Simulation summary

Q: What does r2SCAN give for Ag$_2$GaAlS$_4$ (I-4)?
A: The net magnetization is 0.00 Bohr magnetons per atom.

Task: estimate the r²SCAN+rVV10 result for Sc3TiO (Pm-3m).
Answer: net magnetization 0.00 Bohr magnetons per atom

Task: estimate the optB86b-vdW result for PbIBr$_2$ (C2/m).
Answer: calculated direct band gap 1.61 eV

Task: estimate the r2SCAN result for Lu$_{31}$AlO$_{32}$(O$_2$)$_{16}$ (Cm).
Answer: volume per atom 12.0 Å³/atom

Task: estimate the r2SCAN result for HfO$_2$ (Pca2$_1$).
Answer: volumetric mass density 10.47 g/cc, energy above the convex hull of competing phases 20 meV atom⁻¹ and E$_{coh}$ 7.80 eV atom⁻¹
In experiments on HfO2 (monoclinic, P21/c), the cohesive energy is 7.6959 eV per atom (0 K). In experiments on HfO2 (phase not stated), the density is 10.2 g/cm³.

Task: estimate the HISS result for MgO (Fm-3m).
Answer: HISS-predicted energy gap 7.81 eV and offset of the lowest direct gap above the band gap calculated with HISS 0.00 eV
In experiments on it, the band gap is 8.0 eV (rock-salt, approximate value).

Q: What does a fit to the RPA's screening (on r²SCAN's bands) give for Na$_3$TlAg$_2$O$_6$ (C2/m)?
A: The range-separation parameter μ is 1.31 Å⁻¹.

Task: estimate the HSE06+D3 result for PbSbO2I (I4mm).
Answer: net magnetization 0.00 Bohr magnetons per atom

Task: estimate the r²SCAN+rVV10 result for Cu$_2$HgSe$_3$ (R3m).
Answer: volumetric mass density 6.90 g/cc, energy above the convex hull of competing phases 133 meV atom⁻¹, E$_{coh}$ 2.93 eV atom⁻¹ and density of states at the Fermi energy 0.42 per eV per atom

Task: estimate the a learned potential, on slabs that it relaxed and DFT didn't result for alpha-BaCaAlF$_7$.
Answer: ⟨γ⟩_Wulff (MLIP-relaxed slabs, not DFT-relaxed) 0.53 J/m2, surface area share of the dominant form in the equilibrium morphology (slabs relaxed by ML potential, not DFT) 39 %, flatness of the equilibrium crystal shape from slabs relaxed with a machine-learning potential rather than DFT 1.31, elongation of the Wulff polyhedron based on surface slabs relaxed by a machine-learned force field instead of DFT 1.02 and Wulff shape sphericity (MLIP-relaxed slabs, no DFT relaxation) 0.884

Q: What does r2SCAN give for Zr$_6$ZnO (P-1)?
A: The net magnetization is 0.00 Bohr magnetons per atom.

Q: What does r2SCAN give for a Sr$_3$SbBO$_3$(10-12) slab (P6$_3$/mmc)?
A: The E$_{surf}$ is 0.87 J/m2.

Q: What does r2SCAN give for the (310) surface of LiTi4N5 (I4/m) (slab: large)?
A: The energy of fluorine adsorption with the regularized-restored SCAN (r²SCAN) functional is -1.73 eV.

Q: What does r²SCAN+rVV10 give for Al2Ge2O7 (P21/c)?
A: The enthalpy of formation is -2.47 eV atom⁻¹.

Q: What does r²SCAN+U+rVV10 give for trirutile MgSb$_2$O$_6$?
A: The enthalpy of formation is -2.06 eV atom⁻¹.
In experiments on MgSb2O6 (P42/mnm), the formation enthalpy is -1743 kJ/mol (bystromite (tetragonal), powder, 298.15 K, high-temperature oxide melt solution calorimetry).

Q: What does r2SCAN give for the (310) surface of Zn2TiO4 (Pnma)?
A: The E$_{surf}$ is 0.79 J/m2.

Task: estimate the r2SCAN result for L12 MnZn$_3$ (Pm-3m).
Answer: volumetric mass density 7.53 g/cc, energy above the convex hull of competing phases -17 meV atom⁻¹, E$_{coh}$ 2.00 eV atom⁻¹ and density of states at the Fermi energy 0.37 per eV per atom

Task: estimate the r2SCAN result for MgTi2O2(PO4)2 (P21/c).
Answer: volume per atom 11.6 Å³/atom

Task: estimate the r²SCAN+U result for a CuMn$_2$O$_5$(1 0 0) slab (C2/c).
Answer: E$_{surf}$ 0.92 J/m2

Q: What does r²SCANh give for TlCu3Se2 (C2/m)?
A: The calculated band-gap energy is 0.82 eV.

Q: What does G0W0 with spin-orbit coupling give for Ag$_2$ZnSiTeS$_3$ (Cm)?
A: The calculated band-gap energy is 1.81 eV.

Q: What does r2SCAN give for C15 HfW$_2$ (face: (3 1 1))?
A: The minimum surface energy among terminations of the (311) plane is 2.54 J/m2 and the WF of the (311) termination with the lowest surface energy is 3.79 eV.

Task: estimate the r²SCAN+rVV10 result for a LaRh$_3$Ge$_2$(10-11) slab (P6/mmm).
Answer: electron work function 4.27 eV

Q: What does r²SCAN+U give for La$_2$ZnNiO$_6$ (P2$_1$/c)?
A: The enthalpy of formation is -2.55 eV atom⁻¹.